{"compound": "Bi2ZnTiO6 (bismuth zinc titanate)", "space_group": "Cm, No. 8", "method": "r²SCAN+rVV10", "formation energy per atom [eV/atom]": -2.0}
{"compound": "ordered Hf0.5Zr0.5Ir", "space_group": "Cmcm, No. 63", "method": "DFT (r2SCAN)", "formation energy per atom [eV/atom]": -1.0}
{"compound": "Ag4Mg2Sc3", "space_group": "P-3m1, No. 164", "method": "DFT (r2SCAN)", "formation energy per atom [eV/atom]": -0.2}
{"compound": "Sn2Ni2Ca3", "space_group": "Pbcm, No. 57", "method": "DFT (r2SCAN)", "formation energy per atom [eV/atom]": -0.5}
{"compound": "In9Fe2Sr", "space_group": "P6/mmm, No. 191", "method": "DFT (r2SCAN)", "formation energy per atom [eV/atom]": -0.1}
{"compound": "InTi4SiN2", "space_group": "P-6m2, No. 187", "method": "DFT (r2SCAN)", "formation energy per atom [eV/atom]": -1.2}
{"compound": "FeCo2Si", "space_group": "P4/mmm, No. 123", "method": "DFT (r2SCAN)", "formation energy per atom [eV/atom]": -0.4, "experiment": "FeCo2Si (Fm-3m): formation enthalpy -154 kJ/mol (powder, 298 K, high-temperature direct synthesis calorimetry)"}
{"compound": "Pt2GaBi", "space_group": "P21/m", "method": "DFT (r2SCAN)", "formation energy per atom [eV/atom]": -0.5}
{"compound": "W3RhTl2O12", "space_group": "C2/m, No. 12", "method": "DFT (r2SCAN)", "formation energy per atom [eV/atom]": -1.8}
{"compound": "Ga2Mg5Ba", "space_group": "Immm, No. 71", "method": "DFT (r2SCAN)", "formation energy per atom [eV/atom]": -0.3}
{"compound": "Ca2Pt4Zn3In", "space_group": "P-4m2", "method": "DFT (r2SCAN)", "formation energy per atom [eV/atom]": -0.8}
{"compound": "Ir2RhY3", "space_group": "P4/mmm, No. 123", "method": "DFT (r2SCAN)", "formation energy per atom [eV/atom]": -0.9}